DFT results

formula  space group  system  experiment  method  remark  result
HfZr3C2Si2  Pm  -  -  r2SCAN  -  mean atomic volume 14.5 Å^3/atom
FePt  -  film with its surfaces parallel to the (110) planes, film thickness ~8 Å  -  PBEsol  -  calculated band gap 0.00 eV
Co2NiSi6(100) slab  I4/mmm  5.6 Å thick  -  PET-OMat-S (machine-learned potential)  -  surface energy per unit area 1.58 J m⁻²
D88 pentatitanium trisilicide  -  point defect Ti(i)^0, supercell of 32 atoms, under silicon-rich conditions  -  r2SCAN  -  formation enthalpy 4.17 eV
bcc chromium  -  -  volume 11.99 Å³/atom (diffraction)  PBE  doubtful  mean atomic volume 11.5 Å^3/atom
PdSSe  Pca2_1  -  -  PET-OMAD-S (machine-learned potential)  -  enthalpy of formation -0.30 eV per atom
Ge2HfO8Sn  I-4  -  -  PBE  -  effective mass of electrons 0.29 m_e
ordered Sn0.5Ge0.5Se  P2_1/m  free-standing 2D crystal, 2-layer-thick film  -  HSE06@PBE  -  ionization potential 4.94 eV
As2Ga2InP  Cm  -  -  HSE06@PBE  -  calculated band gap 1.18 eV
Al3Cu2  -  film with its surfaces parallel to the (010) planes, approximately 9 Å thick, {331} in cubic notation, with magnesium replacing the outermost aluminum  -  r2SCAN  -  calculated band gap 0.00 eV
MnP-type NiSi  Pnma  (110) surface, 8.4 Å film  NiSi (Pnma): work function 4.82 eV  PBEsol  -  electron work function 4.68 eV
Al4RhRu3  Im-3m  -  -  PBEsol  -  density of electronic states g(E) within roughly 0.4 eV on either side of the Fermi level 0.653 states/eV per atom
ordered Cs0.5K0.5(101) slab  P4/mmm  11.7 Å thick  -  PBEsol  -  electron work function 2.24 eV
hexagonal barium titanium sulfide  P6_3/mmc  -  volume 22.92 Å³/atom (diffraction)  SevenNet-0 (machine-learned potential)  -  mean atomic volume 23.6 Å^3/atom
ordered Cd0.5Hg0.5Te(11-20) slab  P3m1  6.9 Å thick  -  PBEsol  -  electron affinity χ 3.85 eV
delafossite LaCuO2  R-3m  (11-20) surface, 5.7 Å film  -  PBEsol  -  surface energy per unit area 0.83 J m⁻²
ordered GeS0.5Se0.5  P2_1/m  free-standing 2D crystal, 4-layer-thick film  GeS0.5Se0.5 (alloy, Pnma): ionisation energy 5.6 eV (XPS)  HSE06@PBE  -  ionization potential 5.03 eV
anti-NiAs-type niobium nitride  -  point defect V(Nb)^0, supercell of 36 atoms, under nitrogen-rich conditions  -  RPBE  doubtful: it includes the strain energy of another functional's geometry  formation enthalpy -0.63 eV
MoS4Zr  P-6m2  point defect Se(S) (next to 3 Mo), substitution level 1/16  -  PBE+D3(BJ)  doubtful  density of electronic states g(E) within roughly 0.4 eV on either side of the Fermi level 0.187 states/eV per atom
BiSbSeTe2  P2/m  -  -  r2SCAN+D3(BJ)  -  average layer-to-layer distance 10.20 Å
zinc-blende Si0.5Ge0.5(110) slab  F-43m  7.9 Å slab, dangling bonds saturated with H  -  r2SCAN  -  electron affinity χ 3.24 eV
Ta2O5  Cmmm  (010) surface, 19.5 Å film  -  PBE  -  ionization potential 5.53 eV
SnTe4Zr  P3m1  point defect O(i)^0, 24-atom supercell, referenced to the pure elements  -  PBE+D3(BJ)  -  formation enthalpy -2.67 eV
lead iodide (PbI2)  P6_3mc  point defect V(Pb)^0 (site 1 of 2), supercell of 36 atoms  -  vdW-DF-cx  -  net spin magnetic moment per cell 0.085 Bohr magnetons; largest local magnetic moment (spin contribution) 0.007 Bohr magnetons
NbWMoSi6  Fmm2  (100) surface, 6.8 Å film  -  PBEsol  -  density of electronic states g(E) within roughly 0.2 eV on either side of the Fermi level 0.782 states/eV per atom
In4GaAs4Sb  R3m  (11-20) surface, 6.5 Å film  -  LAK  -  electron affinity χ 4.41 eV
Ge7Si5  P1  Bi substituting for Ge (next to 3 Ge and 1 Si), 1 in 21  -  PBEsol  -  substitutional energy 1.38 eV
ordered AlSe0.5S0.5  -  point defect Br(S) in a sheet, substitution level 1/8  -  PBEsol  -  lattice parameter a 3.654 Å; b lattice parameter 6.265 Å; separation of the outermost nuclei along the surface normal 5.077 Å; average nearest-neighbor distance at the 3-coordinate dopant site 2.621 Å; areal strain based on area per atom 0.506 %
ordered In0.5Ga0.5S(100) slab  Pmn2_1  3.8 Å thick  -  HSEsol  -  ionization potential 6.16 eV
CoRu  P-3m1  -  -  SevenNet-l3i5 (machine-learned potential)  -  mean atomic volume 12.8 Å^3/atom
IrLaSi3  I4mm  point defect Al(Si) (5-fold site), doped with 16.7% aluminum  -  r2SCAN  -  density of electronic states g(E) within roughly 0.4 eV on either side of the Fermi level 0.299 states/eV per atom
ordered Cs0.5Rb0.5Cl(10-10) slab  P-3m1  8.0 Å thick  -  PBE  -  calculated lowest direct bandgap 4.614 eV